GeSb2S4 (space group R3m), +0.5% uniaxial strain along [0001]; r2SCAN+rVV10; lattice constant a: 3.833 Å; lattice constant c: 38.59 Å; density: 4.509 g/cm³; mean distance to the nearest neighbour: 2.640 Å; shortest distance from Sb to its first shell of neighbours: 2.642 Å; longest distance from Sb to its first shell of neighbours: 2.897 Å
tetragonal Sn₄ZnSe₅ (space group I4/mmm, tetragonal); PBEsol; lattice constant a: 4.169 Å; lattice constant c: 28.95 Å; density: 6.171 g/cm³; mean distance to the nearest neighbour: 2.731 Å; shortest distance from Se to its first shell of neighbours: 2.541 Å; longest distance from Se to its first shell of neighbours: 3.084 Å
CdMn2ZnSe4 (space group Pm), +1.5% biaxial strain in the (100) plane; PBE; lattice constant a: 7.111 Å; lattice constant b: 4.241 Å; lattice constant c: 7.351 Å; density: 4.807 g/cm³; mean distance to the nearest neighbour: 2.525 Å; shortest distance from Se to its first shell of neighbours: 2.473 Å
trigonal Zn₆SSe₃Te₂ (space group P3m1, trigonal), under 4.5 GPa pressure; PBE; lattice constant a: 4.029 Å; lattice constant c: 19.75 Å; density: 5.482 g/cm³; mean distance to the nearest neighbour: 2.425 Å; shortest distance from Te to its first shell of neighbours: 2.547 Å; longest distance from Te to its first shell of neighbours: 2.601 Å
cubic Lu₃Co₃Sb₄ (space group I4̄3d, cubic); PBE; lattice constant a: 9.381 Å
rhombohedral Al₂PAs (space group R3m, rhombohedral), ε_biax = -3% in the (0001) plane; PBEsol; lattice constant a: 3.823 Å; lattice constant c: 19.65 Å; density: 3.201 g/cm³; mean distance to the nearest neighbour: 2.365 Å; shortest distance from P to its first shell of neighbours: 2.351 Å; longest distance from P to its first shell of neighbours: 2.364 Å
orthorhombic PtNi₅Si₃ (space group Amm2, orthorhombic); PBEsol (remark: doubtful); lattice constant a: 3.068 Å; lattice constant b: 10.73 Å; lattice constant c: 6.326 Å; longest distance from Pt to its first shell of neighbours: 2.390 Å
monoclinic AlB₃N₄ (space group Pm, monoclinic), ε_[100] = -2%, uniaxial; rev-vdW-DF2; lattice constant a: 4.382 Å; lattice constant b: 2.637 Å; lattice constant c: 5.206 Å; density: 3.201 g/cm³; mean distance to the nearest neighbour: 1.541 Å; shortest distance from Al to its first shell of neighbours: 1.819 Å
tetragonal HfZrGeSiO₈ (space group I4̄, tetragonal); PBEsol; lattice constant a: 4.786 Å; lattice constant c: 10.45 Å; density: 6.911 g/cm³; mean distance to the nearest neighbour: 1.785 Å; shortest distance from Zr to its first shell of neighbours: 2.104 Å; longest distance from Zr to its first shell of neighbours: 2.296 Å
argutite (germanium(IV) oxide), ε_[001] = +1.5%, uniaxial; PBEsol; lattice constant a: 4.403 Å; lattice constant c: 2.930 Å; density: 6.118 g/cm³; mean distance to the nearest neighbour: 1.899 Å; shortest distance from O to its first shell of neighbours: 1.899 Å; longest distance from O to its first shell of neighbours: 1.905 Å; vs experimental value: unstrained GeO2 (P42/mnm): a = 4.396 Å (298 K, X-ray powder diffraction); unstrained GeO2 (tetragonal, P42/mnm): density = 6.239 g/cm³ (298 K)
CaZrSi2 (space group Amm2), +2% biaxial strain in the (001) plane; PBEsol; lattice constant a: 3.798 Å; lattice constant b: 4.132 Å; lattice constant c: 10.23 Å; density: 3.879 g/cm³; mean distance to the nearest neighbour: 2.649 Å; shortest distance from Zr to its first shell of neighbours: 2.858 Å
orthorhombic Li₂GaAlO₄ (space group C222₁, orthorhombic), ε_biax = -1% in the (001) plane; PBE; lattice constant a: 7.383 Å; lattice constant b: 7.452 Å; lattice constant c: 6.416 Å; density: 3.285 g/cm³; mean distance to the nearest neighbour: 1.831 Å; shortest distance from Li to its first shell of neighbours: 1.946 Å
monoclinic CdMnSe₂ (space group Cm, monoclinic), ε_biax = +1.6% in the (010) plane; PBEsol; lattice constant a: 7.288 Å; lattice constant b: 4.138 Å; lattice constant c: 6.951 Å; density: 5.154 g/cm³; mean distance to the nearest neighbour: 2.533 Å; shortest distance from Se to its first shell of neighbours: 2.502 Å
monoclinic HfTi₃Si₄ (space group Pm, monoclinic), ε_biax = -1.5% in the (001) plane; PBE; lattice constant a: 5.003 Å; lattice constant b: 3.625 Å; lattice constant c: 6.735 Å; density: 5.906 g/cm³; mean distance to the nearest neighbour: 2.489 Å; shortest distance from Si to its first shell of neighbours: 2.388 Å
trigonal MgZnO₂ (space group P3m1, trigonal); PBEsol; lattice constant a: 3.265 Å; lattice constant c: 15.42 Å; density: 4.259 g/cm³; mean distance to the nearest neighbour: 1.973 Å; shortest distance from Mg to its first shell of neighbours: 1.962 Å; longest distance from Mg to its first shell of neighbours: 1.989 Å
orthorhombic Y₃GeN₃O₂ (space group Fmm2, orthorhombic), ε_biax = +0.75% in the (001) plane; r2SCAN; lattice constant a: 9.191 Å; lattice constant b: 11.17 Å; lattice constant c: 8.925 Å; density: 5.994 g/cm³; mean distance to the nearest neighbour: 2.055 Å; shortest distance from Y to its first shell of neighbours: 2.224 Å